Simulation summary

Crystal; Symmetry; experiment; Functional; Volume [Å³ per atom]
AlTaN2O; Cc; -; GGA-PBE; 16.6
Pt2Pd2Se6TeS; P1, #1; -; rev-vdW-DF2; 22.6
V3S4; P63/m, #176; volume 16.91 Å³/atom (170 K, diffraction); r²SCAN; 16.5
corundum-type In2O3; R-3c; volume 12.61 Å³/atom (diffraction); PBEsol+D3(BJ); 12.8
C54 TiSi2; Fddd; volume 14.14 Å³/atom (diffraction); GGA-PBE; 14.2
MgSnO3; C2/m; -; SevenNet-0 (machine-learned potential); 12.8
SnGeSi2O8; P1, #1; -; GGA-PBEsol; 15.4
MgCd2C3N6; C2/m, #12; -; SevenNet-0 (machine-learned potential); 12.8
Sc3In3Ga2BAl3N12; P3; -; r²SCAN; 12.3
zincite (ZnO); -; volume 11.90 Å³/atom (293 K, diffraction); GGA-PBEsol; 11.9
BiSbTe3; P2/m, #10; -; SevenNet-l3i5+D3(BJ) (machine-learned potential); 32.5
TaS2; R-3m, #166; TaS2 (Fmm2): volume 35.06 Å³/atom (diffraction); PBE+D3(BJ); 18.8
tetragonal BiOCl; P4/nmm, #129; volume 18.49 Å³/atom (293 K, diffraction); MACE-MPA-0+D3(BJ) (machine-learned potential); 18.6
CrMnTe2; P4/mmm; -; PET-OMat-S (machine-learned potential); 23.6
1T-SnSe2; -; volume 25.64 Å³/atom (diffraction); PBE+D3(BJ); 25.5
Be; P63/mmc, #194; volume 8.11 Å³/atom (diffraction); PET-OMAD-S (machine-learned potential); 7.8